In experiments on Ba2FeMoO6 (Fm-3m), the ordered moment is 4.1 μB (for Fe, give or take 0.1, at 10 K, by neutron diffraction, on a powder). LDA gives double perovskite Ba2FeMoO6 a density of states within about 0.2 eV of the Fermi level of 0.201 states/eV per atom, a spin polarisation near the Fermi level of -99.99 % and a largest spin moment on one atom of 3.698 μB.
r²SCAN predicts that ZnCdHgSe3 (P3m1) has a volume of 27 Å³/atom.
GFN1-xTB (tight binding) gives W3ReS6Se2 (P3m1) (remark: doubtful: it relaxed to a cell whose proportions differ from the given one's by over 8%) a calculated band gap of 0.0 eV.
GGA-PBEsol gives normal spinel MgAl2O4 an energy relative to the R3m structure of -51.47 meV/atom.
GGA-PBEsol gives ordered Sc0.5In0.5N (R-3m) (-1.6% biaxial strain in the (0001) plane) a calculated band gap of 1.7 eV.
PET-OMat-S+D3(BJ) (machine-learned potential) predicts that MnHg2S3 (I-4m2) has a shear modulus (Hill average) of 11.69 GPa and a Young's modulus (Hill average) of 32.84 GPa.
GW (G₀W₀@PBE) gives ordered W0.5Mo0.5SeTe (P3m1) (at 1.5 GPa) (remark: doubtful) a calculated band gap of 0.4 eV.
LDA gives alpha-BeCl2 (Ibam) a lowest optical phonon at the zone centre (negative if imaginary) of 79.39 cm⁻¹.
GGA-PBEsol predicts that CuMnV2S7 (C2) has a lattice constant a of 6.967 Å, a lattice constant b of 10.21 Å, a lattice constant c of 6.058 Å, a density of 3.460 g/cm³, a mean distance to the nearest neighbour of 2.224 Å and a β of the conventional cell of 97.80 °.
HSE06@PBE gives BeCd3O4 (P3m1) a calculated band gap of 1.5 eV.
Experiment gives TiCo2Al (Fm-3m) an ordered moment of 0.35 μB (for Co). GGA-PBEsol gives TiCo2Al (P4/mmm) a density of states within about 0.2 eV of the Fermi level of 0.677 states/eV per atom, a mean Fermi velocity of 2.789 10⁵ m/s, a spin polarisation near the Fermi level of 17.85 % and a largest spin moment on one atom of 0.368 μB.
GGA-PBEsol gives Sb2GaAs3 (P3m1) a density of 5.079 g/cm³, a mean distance to the nearest neighbour of 2.592 Å, a lattice constant a of 3.922 Å, a lattice constant c of 26.41 Å and a mean distance from the Sb site to its 4 nearest neighbours of 2.889 Å.